Computed values

monoclinic ordered In0.5Ga0.25Al0.25N (Pm) by r2SCAN -> volume 13 Å³/atom
rhombohedral RbAsF6 (R-3) by r²SCAN+D4 -> theoretical widest gap near the Fermi level 6.687 eV, theoretical gap between filled and empty levels 6.687 eV
cubic CdS (F-43m), (110) surface, t_film = 16.8 Å by PBE -> ionization potential 6.0 eV [measured: CdS (phase not stated): ionisation energy = 6.7 eV (single crystal, (110) face, 1x1 surface)]
Hf6NiSb2 (P31m) by PBE -> lattice constant a 7.715 Å, lattice constant c 3.631 Å
Pb5CdTe6 (P-1), neutral Te vacancy (next to 6 Pb), 24-atom cell by HSE06 -> theoretical widest gap near the Fermi level 0.671 eV, theoretical gap between filled and empty levels 0.237 eV
tetragonal ordered BaHf0.5Zr0.5O3 (P4/mmm) by SevenNet-l3i5+D3(BJ) (machine-learned potential) -> volume 15 Å³/atom
Ba2CuO2Cl (R-3m), neutral O interstitial, 24-atom cell, from the pure elements by MACE-MPA-0 (machine-learned potential) -> formation energy -1.2 eV
hexagonal ordered Sn1.5Ge0.5C (P63mc), Ga substitutional on Sn (Ga_Sn) (next to 4 C), x_Ga = 16.7% by r2SCAN -> lattice constant a 3.684 Å, lattice constant c 19.27 Å, mean distance from the doped site to its 4 nearest neighbours 2.161 Å, change in volume per atom -4.828 %
D022 TaGa3 by PBE -> volume 16 Å³/atom [measured: volume = 16.05 Å³/atom (diffraction)]
orthorhombic LaPdPt4 (Cmmm) by PET-OMat-S (machine-learned potential) -> formation energy -0.7 eV/atom
rocksalt TiC (Fm-3m), (001) surface, t_film = 4.3 Å by PBEsol -> work function 3.9 eV [measured: work function = 3.8 eV ((001) face, experiment quoted from Oshima et al.)]
orthorhombic PtNiGe2 (Pmc21) by PBEsol -> volume 15 Å³/atom
orthorhombic PdNiGeSi (Pmn21), (100) surface, t_film = 5.2 Å by PW91 -> work function 4.5 eV
tetragonal NbZrO4 (P-4m2) by PBE -> lattice constant a 3.593 Å, lattice constant c 5.174 Å
cubic Mo4GaS8 (F-43m) by PBE (remark: doubtful) -> density of states within about 0.4 eV of the Fermi level 0.368 states/eV per atom, spin polarisation near the Fermi level -23.31 %
beta-Si3N4, (0001) surface, t_film = 5.8 Å by HSE06@PBE -> electron affinity 3.3 eV [measured: Si3N4 (amorphous): electron affinity = 2.1 eV]